Computed values

We ran DFT-HSE06 on Ca3BPO3 [P6_3/mmc] and found that its computed minimum vertical band gap is 3.399 eV.

We ran GW (G0W0 from PBE) on MoSeTe [P-6m2] and found that its computed minimum vertical band gap is 0.933 eV.

We ran PBE0 on wurtzite GaP [P63mc] and found that its computed minimum vertical band gap is 2.780 eV. As measured, GaP (P63mc) has a band gap of 2.19 eV (nanostructure, film, 10 K, photoluminescence excitation).

When SnO2 [P63/mmc] is calculated with HSE06@PBE, the computed minimum vertical band gap is 3.443 eV. Experimentally, SnO2 (rutile, P42/mnm) has a band gap of 3.7 eV (0 K).